Simulation summary

Calculations on In4Al4N5P3 in Pm with PET-OMat-S (machine-learned potential) yield a lowest optical phonon at the zone centre (negative if imaginary) of 56.78 cm⁻¹. Calculations on GaSb with MACE-MPA-0+D3(BJ) (machine-learned potential) yield a volume of 28.7 Å³ per atom. Calculations on ordered Cd0.875Hg0.125Se in Cm with PBEsol+D3 yield a mean electron mass of 0.05 electron masses. Calculations on PbLaV2O5 in P4/mmm with PBEsol yield an energy of formation of -2.28 eV per atom. With GFN1-xTB (tight binding), we obtain for AlB5As6 in Pm (ε_biax = +1% in the (100) plane) a volume of 14.6 Å³ per atom. With PBE, we obtain for InGaAsSb in Pmm2 a longest distance from Ga to its first shell of neighbours of 2.679 Å. Calculations on HfFePdSi2 in I-4m2 with WC yield a calculated band gap of 0.00 eV. With PBEsol, we obtain for Y2MnCoO6 in P-6m2 (remark: not the ground state) a calculated band gap of 0.00 eV. Calculations on ordered Cd0.5Zn0.5Se in P3m1 with Stillinger-Weber (force field) yield an elastic constant C44 of 24.51 GPa, a Poisson's ratio (Hill average) of 0.286, a longitudinal speed of sound in a polycrystal of 4.250 km/s, a transverse speed of sound in a polycrystal of 2.328 km/s and an elastic Debye temperature of 263.9 K. With LDA, we obtain for Pd2AgLi in Fm-3m (in the Pd2AgCu lattice) (remark: doubtful) a density of states within about 0.2 eV of the Fermi level of 0.356 states/eV per atom. Calculations on a freestanding sheet of InScSTe2 with LDA (remark: doubtful) yield an ionization potential of 5.07 eV. Calculations on Sc5InN6 in P2/m with PBE (remark: doubtful: it includes the strain energy of another functional's geometry) yield an energy of formation of -1.53 eV per atom. With PET-OMat-S (machine-learned potential), we obtain for Co3Ni2Si10 in C2/m (uniaxially strained by -2% along [001]) an energy relative to the unstrained cell of 2.912 meV/atom and a uniaxial stress, positive in tension of -3.686 GPa. With PBE+D3(BJ), we obtain for CuCl in Pm-3m a volume of 15.6 Å³ per atom. When CuCl (P63mc) is measured, the volume is 21.25 Å³/atom (diffraction). Calculations on cubic BaTiO3 in Pm-3m (+2% uniaxial strain along [111], other dimensions held) with GW (G0W0 from PBE) yield a calculated band gap of 2.81 eV. Measurements on unstrained BaTiO3 (Pm-3m) find a band gap of 3.41 eV (thermal gap from high-temperature equilibrium conductivity (above 600 C), conductivity minimum vs PO2). Calculations on skutterudite FeSb3 (+3% [110]/[001] shear strain) with PBEsol yield a net moment of 0.24 μB per atom. Calculations on HfWO5 in Pmn21 (-1% biaxial strain in the (010) plane) with PET-OMat-S (machine-learned potential) yield a volume of 14.4 Å³ per atom. With SCAN, we obtain for Ti2MnOs in Fm-3m a volume of 13.8 Å³ per atom. With MACE-MPA-0 (machine-learned potential), we obtain for ordered InAs0.6Sb0.4 in I-4m2 (ε_biax = -0.8% in the (001) plane) an energy relative to the unstrained cell of 0.634 meV/atom and a mean in-plane stress, positive in tension of -0.395 GPa. Calculations on TmNiGe in Pnma with PBE yield an energy of formation of -0.81 eV per atom. Calculations on half-Heusler MgAuSn with r2SCAN yield a volume of 22.2 Å³ per atom. In the lab, it shows a volume of 21.95 Å³/atom (diffraction). Calculations on InGaS3 in R-3 (uniaxially strained by +1.5% along [0001], zero transverse strain) with MACE-MPA-0 (machine-learned potential) yield an energy relative to the unstrained cell of 1.768 meV/atom and a uniaxial stress, positive in tension of 1.815 GPa. Calculations on Nb2CSi in Pmc21 with PBEsol yield a calculated band gap of 0.00 eV. Calculations on low cristobalite (SiO2) with PBE yield a density of 2.188 g/cm³, a mean distance to the nearest neighbour of 1.636 Å, a lattice constant c of 7.077 Å and a shortest distance from Si to another atom of 1.636 Å. In experiments on it, the density is 2.26 g/cm³ (cristobalite, X-ray density, phase in fly ash sintered at 1200 C, X-ray diffraction) and a = 4.957, c = 6.89 Å (α-cristobalite). With PBE, we obtain for Pd3ZnO4 in Pm-3n a lattice constant a of 5.747 Å, a density of 7.848 g/cm³ and a mean distance to the nearest neighbour of 2.089 Å. With PBE, we obtain for Y5Ni19B6 in P6/mmm a largest spin moment on one atom of 0.000 μB. Calculations on HfTi2VSi8 in Pm with WC yield a density of states within about 0.4 eV of the Fermi level of 0.416 states/eV per atom. Calculations on Sc2In2AlN5 in C2/m with SCAN yield a calculated band gap of 1.95 eV. Calculations on BaSrZrTiO6 in Pmm2 with PBE yield a volume of 14.1 Å³ per atom. Calculations on PbCdSn2S4 in C2/m with GLLB-SC yield a mean electron mass of 0.30 electron masses. With PET-OMat-S (machine-learned potential), we obtain for Fe3Si in Pm-3m a volume of 11.4 Å³ per atom. In experiments on Fe3Si (Fm-3m), the volume is 11.34 Å³/atom (diffraction). Calculations on W3Ag in P2/m with PBE yield a density of states within about 0.2 eV of the Fermi level of 0.652 states/eV per atom.